DFT results

PBE predicts that tetragonal ordered Sc0.5In0.5N (space group P4/mmm, no. 123) has a ρ of 6.349 g/cm3 and a mean NN distance of 2.297 Å.

rev-vdW-DF2 gives hexagonal TaWTe4 (space group P-6m2, no. 187) (remark: doubtful) a ρ of 9.144 g/cm3.

PBE+D3(BJ) gives orthorhombic zirconium nitride bromide (ZrNBr) (space group Pmmn, no. 59) a ρ of 4.793 g/cm3, a mean NN distance of 2.345 Å, an a-axis length of 3.603 Å, a cell parameter along the b axis of 4.109 Å, a cell length c of 8.666 Å and a mean distance between the bromine site and the 2 closest atoms of 2.756 Å. Measurements on it find a = 4.116, b = 3.581, c = 8.701 Å (on the paper's own axes).

PBEsol predicts that Zr2VN (space group P63/mmc) has a ρ of 6.629 g/cm3, a mean NN distance of 2.419 Å, an a-axis length of 3.157 Å, a cell length c of 14.36 Å and a mean distance between the vanadium site and the 12 closest atoms of 3.029 Å.

PBEsol predicts that trigonal MgZn2PAs (space group P3m1, no. 156) has a ρ of 4.853 g/cm3, a mean NN distance of 2.513 Å, an a-axis length of 3.968 Å, a cell length c of 6.549 Å and a mean distance between the zinc site and the 7 closest atoms of 2.630 Å.

PBEsol gives LaYTi2S6 (space group Fm-3m) a ρ of 4.316 g/cm3, a mean NN distance of 2.507 Å, an a-axis length of 9.260 Å and a mean distance between the sulfur site and the 2 closest atoms of 2.315 Å.

PBE predicts that Zn2SSe (space group P-4m2) has a ρ of 4.607 g/cm3 and a mean NN distance of 2.398 Å.

PBEsol gives PbTi2HfO6 (space group P4/mmm) a ρ of 8.471 g/cm3, a mean NN distance of 2.070 Å, an a-axis length of 3.733 Å, a cell length c of 8.123 Å and a mean distance between the lead site and the 12 closest atoms of 3.009 Å.

PBEsol gives tetragonal zirconium disulfide (ZrS2) (space group I41/amd, no. 141) a ρ of 3.740 g/cm3, a mean NN distance of 2.527 Å, an a-axis length of 5.045 Å, a cell length c of 10.84 Å and a smallest separation between any zirconium atom and another atom of 2.527 Å. As measured, ZrS2 (hexagonal, P-3m1) has a density of 3.82 g/cm³ (theoretical density).

PBE gives orthorhombic Hf2SnO6 (space group Immm, no. 71) a ρ of 9.470 g/cm3, a mean NN distance of 2.201 Å, an a-axis length of 3.575 Å, a cell parameter along the b axis of 5.113 Å, a cell length c of 10.97 Å and a mean distance between the tin site and the 8 closest atoms of 2.219 Å.

PBEsol gives rhombohedral Ag3NiAl4 (space group R3, no. 146) a ρ of 6.723 g/cm3, a mean NN distance of 2.542 Å, an a-axis length of 7.077 Å, a cell length c of 8.373 Å and a mean distance between the silver site and the 13 closest atoms of 2.844 Å.

PBEsol gives 2H-BaMnO3 (space group P63/mmc) (spins alternating (0001) planes) a ρ of 6.013 g/cm3 and a mean NN distance of 2.083 Å. Experiment gives BaMnO3 (β, hexagonal, P63/mmc) a density of 6.11 g/cm³ (X-ray density).

r²SCAN predicts that MgSiP2 (space group P3m1) has a ρ of 2.233 g/cm3, a mean NN distance of 2.269 Å, an a-axis length of 3.857 Å, a cell length c of 6.597 Å and a mean distance between the phosphorus site and the 4 closest atoms of 2.402 Å. As measured, MgSiP2 (chalcopyrite, I-42d) has a density of 2.296 g/cm³ (X-ray).

PBEsol predicts that Hg4S3Se (space group Pm) has a ρ of 7.692 g/cm3, a mean NN distance of 2.561 Å, an a-axis length of 6.877 Å, a cell parameter along the b axis of 4.206 Å, a cell length c of 7.295 Å and a conventional unit cell angle β of 90.04 degrees.

PBE gives cubic Cu3Pt (space group Pm-3m, no. 221) a ρ of 12.27 g/cm3, a mean NN distance of 2.642 Å, an a-axis length of 3.737 Å and a mean distance between the copper site and the 12 closest atoms of 2.642 Å. In the lab, it shows a = 3.682 Å (ordered Cu3Au type).

rev-vdW-DF2 predicts that orthorhombic PbSnSbCl (space group Amm2, no. 38) has a ρ of 6.636 g/cm3, a mean NN distance of 3.021 Å, an a-axis length of 3.548 Å, a cell parameter along the b axis of 4.834 Å, a cell length c of 14.10 Å and a mean distance between the chlorine site and the 4 closest atoms of 2.999 Å.

r²SCAN predicts that monoclinic Sc2InN3 (space group C2/m, no. 12) (C2/m-ordered, unlike-pair fraction 44%) has a ρ of 5.750 g/cm3, a mean NN distance of 2.251 Å, an a-axis length of 16.71 Å, a cell parameter along the b axis of 3.238 Å, a cell length c of 5.571 Å and a conventional unit cell angle β of 108.9 degrees.

LDA predicts that orthorhombic SiZrO4 (space group Cmmm, no. 65) has a ρ of 5.019 g/cm3, a mean NN distance of 1.841 Å, an a-axis length of 6.337 Å, a cell parameter along the b axis of 6.506 Å, a cell length c of 2.942 Å and a mean distance between the zirconium site and the 6 closest atoms of 2.059 Å. Experimentally, SiZrO4 (zircon, I41/amd) has a density of 4.6 g/cm³ (natural zircon sand grains).

PBEsol gives tetragonal CuCoAl2 (space group P4/mmm, no. 123) a ρ of 6.095 g/cm3, a mean NN distance of 2.499 Å, an a-axis length of 4.082 Å, a cell length c of 2.885 Å and a mean distance between the copper site and the 12 closest atoms of 2.628 Å.

PBE+D3(BJ) predicts that AlBNAs (space group P-6m2) has a ρ of 3.527 g/cm3, a mean NN distance of 1.881 Å, an a-axis length of 3.257 Å, a cell length c of 6.493 Å and a mean distance between the arsenic site and the 3 closest atoms of 1.881 Å.

PBE predicts that cubic lithium (Li) (space group Im-3m, no. 229) has a ρ of 0.567 g/cm3, a mean NN distance of 2.978 Å, an a-axis length of 3.439 Å and a mean distance between the lithium site and the 8 closest atoms of 2.978 Å. In the lab, it shows a density of 0.534 g/cm³ (bc cubic, 293 K) and a = 3.5 Å (bcc, 298 K).

PBEsol predicts that Y2Sc5GaN8 (space group P4/mmm) has a ρ of 5.123 g/cm3, a mean NN distance of 2.213 Å, an a-axis length of 4.588 Å, a cell length c of 8.996 Å and a mean distance between the gallium site and the 6 closest atoms of 2.239 Å.

PBE predicts that Ir3PtNiSi5 (space group P4mm) has a ρ of 12.15 g/cm3, a mean NN distance of 2.567 Å, an a-axis length of 2.866 Å, a cell length c of 16.15 Å and a mean first-shell distance ⟨R⟩ for the Ir site of 2.669 Å.

PBEsol gives trigonal NbAlMo (space group P3m1, no. 156) a ρ of 7.449 g/cm3, a mean NN distance of 2.712 Å, an a-axis length of 4.505 Å, a cell length c of 2.738 Å and a mean distance between the aluminum site and the 8 closest atoms of 2.777 Å.